- triclinic La$_3$Au$_8$Al$_3$ (P$\bar{1}$), neutral Au vacancy defect (Vac$_{\mathrm{Au}}$) (site 1 of 4), 28-atom supercell, elemental reference states: r2SCAN formation energy 1.1 eV
- orthorhombic Ti$_4$Nb$_3$Pd (Pmmm), neutral Nb vacancy defect (Vac$_{\mathrm{Nb}}$) (site 2 of 2), calculated in a cell of 32 atoms: r2SCAN+D3(BJ) density of states within about 0.4 eV of the Fermi level 1.265 states/eV per atom
- tetragonal Zr$_3$Ge$_2$ (P4/mbm), Nb replacing Zr (Nb$_{\mathrm{Zr}}$) (4-fold site), 1 in every 18 substituted: PET-OMat-S (machine-learned potential) substitution energy 0.4 eV
- MgIn2Y3Zn3 (Amm2): PBEsol calculated band gap 0.0 eV
- rhombohedral Y$_3$Rh$_2$ (R$\bar{3}$), neutral interstitial N (N$_{\mathrm{i}}$), 30-atom supercell, elemental reference states: SevenNet-l3i5 (machine-learned potential) formation energy -2.8 eV
- monoclinic ordered In$_{0.2}$Ga$_{0.8}$P$_{0.4}$Sb$_{0.6}$ (Cm), As replacing Sb (As$_{\mathrm{Sb}}$) (next to 2 Ga and 2 In), 1 in every 9 substituted: r2SCAN substitution energy -0.5 eV
- Gd$_2$Ti$_2$O$_7$ pyrochlore, P replacing O (P$_{\mathrm{O}}$) (next to 4 Gd), 1 in every 28 substituted: HSE06 (remark: doubtful) calculated widest gap near the Fermi level 1.571 eV; vs experimental value: undoped Gd2Ti2O7 (cubic pyrochlore, Fd-3m): band gap = 3.5 eV
- (100)-oriented orthorhombic NbWMo$_4$ surface (Cmm2), 4.7 Å thick layer: rev-vdW-DF2 density of states within about 0.2 eV of the Fermi level 1.076 states/eV per atom
- monoclinic TaPt$_2$S$_3$Se$_3$ (Cm): HSE06+D3(BJ) (remark: doubtful: it includes the strain energy of another functional's geometry) formation energy -0.6 eV/atom
- W6Ag (R-3): HSE06 calculated band gap 0.0 eV
- monoclinic Zr$_6$CN$_5$ (C2/m): r2SCAN lattice constant a 5.644 Å, lattice constant b 9.779 Å, lattice constant c 5.650 Å, β of the conventional cell 109.5 °
- Li2CdSiS4 (I-4): HSE06 calculated band gap 4.4 eV; vs experimental value: Li2CdSiS4 (Pmn21): band gap = 3.76 eV
- MoPtPd, film, in (110) orientation,, slab thickness of about 11 Å, indexed in the ordered cell, Pd atoms nearest the surface replaced with Au: HSE06 work function 5.3 eV
- AgH3NBr (P21/m), Hg substituting for Ag, 1 in 8: LDA net spin moment of the cell 0.927 μB, largest spin moment on one atom 0.314 μB
- monoclinic K$_2$Mn$_3$S$_4$ (P2/c), neutral Mn vacancy defect (Vac$_{\mathrm{Mn}}$) (site 2 of 2), calculated in a cell of 36 atoms: r2SCANh (remark: not the ground state) calculated widest gap near the Fermi level 1.905 eV, net spin moment of the cell 53 μB, largest spin moment on one atom 4.416 μB
- tetragonal LaY$_2$Li$_2$Ag (I4mm): PET-OMat-S (machine-learned potential) volume 26 Å³/atom
- tetragonal NbCoAl (I4mm), W replacing Nb (W$_{\mathrm{Nb}}$), 1 in every 9 substituted: HSE03 density of states within about 0.4 eV of the Fermi level 0.359 states/eV per atom, spin polarisation near the Fermi level -9.17 %, net spin moment of the cell 14.9 μB, largest spin moment on one atom 1.712 μB
- LaPd2SbP (Cmme), Ag substituting for Pd (5-fold site), 1 in 12: r2SCAN density of states within about 0.4 eV of the Fermi level 0.381 states/eV per atom
- 1T-TiSe$_2$, O replacing Se (O$_{\mathrm{Se}}$), 1 in every 18 substituted: vdW-DF-cx density of states within about 0.4 eV of the Fermi level 0.310 states/eV per atom
- (110)-oriented cubic BaMgGe surface (P2$_1$3), 15.3 Å thick layer: mBEEF electron affinity 2.2 eV
- CdBr2 (P63mc), sheet, 2 layers: HSE12s mean electron effective mass 0.32 m_e
- monoclinic HfTi$_4$C$_2$N$_3$ (C2/m): optPBE-vdW density of states within about 0.4 eV of the Fermi level 0.339 states/eV per atom
- TiPd, film, in (010) orientation,, slab thickness of about 11 Å, indexed in the ordered cell, Pd atoms nearest the surface replaced with Ni: HSE06 calculated band gap 0.0 eV
- (111)-oriented cubic Y$_6$In$_2$C surface (Fm$\bar{3}$m), 16.8 Å thick layer: r2SCAN+D3(BJ)-ATM+SOC work function 3.6 eV
- (010)-oriented orthorhombic TiCoP surface (Pnma), 3.5 Å thick layer: PBEsol+DMFT calculated band gap 0.0 eV
- monoclinic SrCa$_5$Se$_6$ (C2/m), Cl replacing Se (Cl$_{\mathrm{Se}}$) (site 1 of 2), 1 in every 18 substituted: PBEsol (remark: doubtful) substitution energy 0.3 eV
- monoclinic Zr$_2$AlFe$_7$Au$_2$ (Pm), large pair separation: PBEsol+DMFT largest lasting moment of a d shell in the paramagnet 1.792 μB, largest instantaneous moment of a d shell 2.360 μB
- Zr2AlSi2, (100) film, about 8 Å thick (on the ordered crystal's own axes), with In for the outermost Al: N12-SX work function 4.1 eV
- γ-CsPbI$_3$ (Pnma): HSE06 lattice constant a 10.81 Å, lattice constant b 4.861 Å, lattice constant c 18.09 Å, density 5.039 g/cm³, mean distance to the nearest neighbour 3.340 Å, shortest distance between two atoms 3.094 Å; vs experimental value: a = 10.45, b = 4.796, c = 17.76 Å (single crystal, 295 K, single-crystal X-ray diffraction, on the paper's own axes)
- monoclinic GeAsSe (C2/m), isolated sheet, 5-layer-thick film: r2SCAN+D3(BJ)-ATM ionization energy 5.0 eV
- Co3PdNi (R3m): MGGAC net magnetic moment 1.3 μB/atom
- monoclinic Fe$_5$Pt$_4$Pd (P2/m): r2SCAN density of states within about 0.4 eV of the Fermi level 0.627 states/eV per atom, spin polarisation near the Fermi level -54.22 %, largest spin moment on one atom 3.331 μB